DFT results

* PtS6Zr2 (P-3m1): r2SCAN+rVV10 calculated smallest direct gap 1.433 eV
* As2BaHfO8 (C2/m): LAK (remark: doubtful: it includes the strain energy of another functional's geometry) formation energy -2.53 eV/atom
* Sc2Si4Y (Immm): r2SCAN lowest optical phonon at the zone centre (negative if imaginary) 120.0 cm⁻¹
* Ta2SnO6 (C2/c), +2% uniaxial strain along [010], other dimensions held: HSE06 mean distance to the nearest neighbour 1.934 Å, shortest distance from Ta to its first shell of neighbours 1.865 Å, longest distance from Ta to its first shell of neighbours 2.150 Å
* IrRu7 (Fm-3m): HSE06 calculated band gap 0.00 eV
* Hg4SeTe4Zn (Imm2): SOGGA formation energy -0.16 eV/atom
* CdHgS3Zn (P3m1): PBEsol lattice constant a 4.009 Å, lattice constant c 9.950 Å, density 5.689 g/cm³, mean distance to the nearest neighbour 2.426 Å
* F6S2SiZn3 (P-3m1): HSE06+D3 volume 16.3 Å³/atom
* CoPd (P4/nmm): r2SCAN volume 13.0 Å³/atom
* Ag2Cs2Se4Zr (C222), ordering with C222 symmetry, 50% of pairs unlike: HSE06 volume 31.8 Å³/atom
* BaHMgP (P4/nmm), same cell size and shape as BaMgAsH: HSE06 bulk modulus 34 GPa
* UAu2 (P6/mmm): BEEF-vdW (remark: not the ground state; doubtful) volume 21.7 Å³/atom; vs expt.: volume = 20.31 Å³/atom (diffraction)
* Pb5Se4Te (P63/mmc): r2SCAN hole mass (harmonic mean over directions) 0.353 m_e
* C16H10ZnN4O2 (P-1), at 2 GPa: rVV10 (remark: without LO-TO splitting) highest zone-center phonon frequency 3151 cm-1
* MoTi2C (Cmcm): r2SCAN calculated band gap 0.00 eV
* Mg2Zn3SSe4 (R3m), -1.5% biaxial strain in the (10-10) plane: PBEsol hole mass (harmonic mean over directions) 0.362 m_e, energy relative to the unstrained cell 3.413 meV/atom, mean in-plane stress, positive in tension -1.518 GPa
* HfPd2Se6 (C2/m), +1% biaxial strain in the (010) plane: HSE06 calculated smallest direct gap 1.086 eV
* HfSb2Sr (R-3m): mBEEF formation energy -0.78 eV/atom
* F6IrRb (R-3m): SevenNet-0 (machine-learned potential) elastic constant C44 1.30 GPa, Poisson's ratio (Hill average) 0.394
* Ru7V (Fm-3m): r2SCAN longitudinal speed of sound in a polycrystal 6.837 km/s, transverse speed of sound in a polycrystal 3.830 km/s, elastic Debye temperature 532.9 K
* Ga2As2Se3Te3 (P2/m), +0.5% uniaxial strain along [010]: PET-MAD-S 1.6 (machine-learned potential) volume 26.2 Å³/atom
* Al2NiS4 (C2/m): PET-OMat-S (machine-learned potential) (remark: not the ground state; without LO-TO splitting) highest zone-center phonon frequency 399 cm-1
* GaHfPd (P-62m): HSE06 calculated band gap 0.00 eV
* Na3ReO4 (Imm2): HSEsol calculated smallest direct gap 3.134 eV, hole mass (harmonic mean over directions) 1.917 m_e